First-principles data

We ran a Pourbaix diagram (r²SCAN, with tabulated energies of ions and oxides) on orthorhombic P2 S6 Ti1 in Fdd2, #43 (pH: 7) and found that its thermodynamic driving force for aqueous decomposition at pH 7 and a potential of 0 V is 0.80 eV atom⁻¹, its dissolved plus gaseous atom fraction on an O- and H-free basis (pH = 7, E = 0 V) is 89 % and its PBR based on oxygen-containing solid products (pH 7, 0 V) is 0.1.
When cubic Ge1 Os1 Ru1 Ti1 in F-43m, #216 is calculated with r2SCAN, the rigidity modulus is 135 GPa and the elastic modulus (E) is 345 GPa.